HSE06 predicts that CsK(ClO4)2 in P2_1/m, #11 has a computed band gap of 7.7 eV.
r2SCAN+rVV10 gives Fe7Al3 in R-3m a ρ_calc of 6.47 g/cm³, an energy relative to the most stable decomposition products of 72 meV atom⁻¹, an E_coh per atom of 4.70 eV per atom and an electronic density of states at the Fermi level N(EF) of 0.97 per eV per atom.
strained cells' levels (r2SCAN, without spin-orbit coupling) predicts that chalcopyrite CuBS2 has a conduction-band deformation potential of 3.3 eV.
AMSET (on r2SCAN's bands) predicts that Bi3SbSe6 in P2_1/m, #11 has a μe in the photodiode of 52.0 cm²/(V s) and a hole mobility in the photodiode of 9.2 cm²/(V s).
r2SCAN+U gives La2NiTiO6 in R-3 a ρ_calc of 6.59 g/cm³ and an energy relative to the most stable decomposition products of 7 meV atom⁻¹.
HSE06+D3 predicts that BiSbSe3 in Pnma, #62 has an atomic volume of 26 Å3/atom.
Boltzmann equation in r2SCAN gives YSc2N3 in P-3m1, #164 a relative coherence contribution to the lattice thermal conductivity at 300 K (BTE, r2SCAN) of 2.65 %, a lattice thermal conductivity anisotropy ratio κ_max/κ_min at 300 K (BTE, r2SCAN) of 1.10, a lattice thermal conductivity along the least conductive direction at 300 K (BTE, r2SCAN) of 14.87 W/(m·K), an average phonon linewidth-to-frequency ratio at 300 K from the Boltzmann transport equation with r2SCAN of 1.70 % and a Tr(κL)/3 at 300 K from DFT (r2SCAN) and the Boltzmann transport equation of 15.88 W/(m·K).
HSE06 gives monazite-type yttrium(III) phosphate a computed minimum vertical gap between the valence and conduction bands of 7.63 eV and a computed SOC-corrected band gap of 7.62 eV. In experiments on YPO4 (I41/amd), the optical gap is 8.55 eV (powder, 7 K, exciton peak in VUV luminescence excitation spectrum).
r2SCAN predicts that Ca2FeTaO6 in P2_1/m, #11 (remark: without scattering by spins) has a lattice contribution to the thermal conductivity along a at 300 K (Boltzmann transport, r2SCAN functional) of 3.96 W/(m·K), a lattice thermal conductivity along the b axis at 300 K (BTE, r2SCAN) of 4.68 W/(m·K), a c-axis κ_lat at 300 K from first-principles Boltzmann transport (r²SCAN) of 3.49 W/(m·K), a r2SCAN-BTE orientationally averaged lattice thermal conductivity at 300 K in the isotopically pure limit of 4.05 W/(m·K) and a largest eigenvalue of κ_lat (r2SCAN, phonon BTE, T = 300 K) of 4.68 W/(m·K).
r2SCAN predicts that Ba3Ta2O8 in R-3m has a bulk elastic modulus of 75 GPa.
r2SCAN predicts that cadmium tin diphosphide chalcopyrite has a c-axis κ_lat at 300 K from first-principles Boltzmann transport (r²SCAN) of 17.71 W/(m·K). As measured, it has a thermal conductivity of 14 W/(m K) (chalcopyrite, 300 K).
r2SCAN+rVV10 gives the (010) facet of CsNb2S4 in Pnnm, #58 a workfunction of 0.9 eV.